Computed values

Q: What does DFT-HSE06 give for Zr4In2AlGa in Cmmm (1 + 1 superlattice)?
A: The theoretical band-gap energy is 0.00 eV.

Task: estimate the DFT-HSE06 result for Pd4AgAuSn2 in P4/mmm (1 + 1 superlattice).
Answer: theoretical band-gap energy 0.00 eV

Task: estimate the DFT-HSE06 result for Ni4AlGaSi2Ge4 in P1 (2/2 superlattice).
Answer: theoretical band-gap energy 0.00 eV

Q: What does OFR2 give for BaCoRhP2 in I-4m2?
A: The theoretical band-gap energy is 0.00 eV.

Task: estimate the DFT-HSE06 result for SrCuO2 in Cmcm.
Answer: theoretical band-gap energy 0.00 eV
Measurements on SrCuO2 (Cmcm) find an optical gap of 1.42 eV (roughly, for light polarised along the Cu–O chains, at 300 K, by optical absorption and photoreflectance, on a single crystal).

Q: What does mBEEF give for ScTe in P63/mmc?
A: The theoretical band-gap energy is 0.00 eV.

Q: What does vdW-DF-cx give for InBiV2O8 in I-4 (1 + 1 superlattice)?
A: The theoretical band-gap energy is 1.58 eV.

Task: estimate the DFT-HSE06 result for Zn2Si in Fm-3m.
Answer: theoretical band-gap energy 0.00 eV

Task: estimate the DFT (LDA) result for Ti2FeRh in Fm-3m.
Answer: theoretical band-gap energy 0.00 eV

Q: What does B1WC give for SrMg2As2 in I4/mmm?
A: The theoretical band-gap energy is 1.17 eV.

Q: What does mBJ+SOC give for KNaPo in P4/nmm?
A: The theoretical band-gap energy is 1.95 eV.

Task: estimate the DD-r2SCANH result for SrCaTi2O6 in P4/mmm (1/1 superlattice).
Answer: theoretical band-gap energy 3.63 eV

Q: What does HSE06+D3(BJ) give for a freestanding sheet of Ni3GeTe2 (bilayer, 180° twist, Te on top of Te)?
A: The theoretical band-gap energy is 0.00 eV.

Q: What does DFT-HSE06 give for Ru2Co2Cu2AlGa in P4mm (1 + 1 superlattice)?
A: The theoretical band-gap energy is 0.00 eV.

Q: What does B3LYP give for In2NbVO8 in C2/m (2/2 superlattice)?
A: The theoretical band-gap energy is 4.86 eV.

Task: estimate the DSH result for BaSrOTe in P4/nmm (1/1 superlattice).
Answer: theoretical band-gap energy 3.05 eV

Q: What does DFT-HSE06 give for CsCdBr3 in P63/mmc?
A: The theoretical band-gap energy is 4.16 eV.
When it is measured, the optical gap is 4.1 eV (experimental value quoted from earlier work).

Q: What does B1WC give for Na2Cu2BrClI2 in P3m1 (1/1 superlattice)?
A: The theoretical band-gap energy is 2.63 eV.

Task: estimate the DFT (LDA) result for Pt2Pd2SiGe in P4mm (1/1 superlattice).
Answer: theoretical band-gap energy 0.00 eV

Task: estimate the DFT-PBEsol result for NiAs-type TiS.
Answer: theoretical band-gap energy 0.00 eV

Q: What does DFT-PBEsol give for Nb5RuSi2 in P-4m2?
A: The theoretical band-gap energy is 0.00 eV.

Task: estimate the BEEF-vdW result for Mo2CoPt in I4/mmm.
Answer: theoretical band-gap energy 0.00 eV

Task: estimate the DFT-HSE06 result for CsKNbVN4 in F-43m (1/1 superlattice).
Answer: theoretical band-gap energy 1.90 eV

Q: What does DFT-HSE06 give for CuAgSc2S4 in P2221 (2/2 superlattice)?
A: The theoretical band-gap energy is 2.45 eV.

Q: What does MVS give for Y3GaN in Pm-3m?
A: The theoretical band-gap energy is 0.00 eV.

Q: What does AM05 give for TaSbRh6 in P4/mmm (1/1 superlattice)?
A: The theoretical band-gap energy is 0.00 eV.

Task: estimate the HSE03 result for MgRu2CoC in P4/mmm.
Answer: theoretical band-gap energy 0.00 eV

Task: estimate the DFT-HSE06 result for Ca2MgBeSb2H2 in P3m1 (3 + 3 superlattice).
Answer: theoretical band-gap energy 1.04 eV

Q: What does DFT-HSE06 give for Sc2NAs in R-3m?
A: The theoretical band-gap energy is 0.00 eV.

Q: What does DFT-r2SCAN give for tetragonal YC2 in I4/mmm?
A: The theoretical band-gap energy is 0.00 eV.
Measurements on it find a band gap of 0 eV (a metal, no gap).

Task: estimate the DFT-r2SCAN result for LuHfMnNi2 in Pmmn (2 + 2 superlattice).
Answer: theoretical band-gap energy 0.00 eV

Task: estimate the DFT-HSE06 result for Re2AlGaSi2 in P21/m (2/2 superlattice).
Answer: theoretical band-gap energy 0.95 eV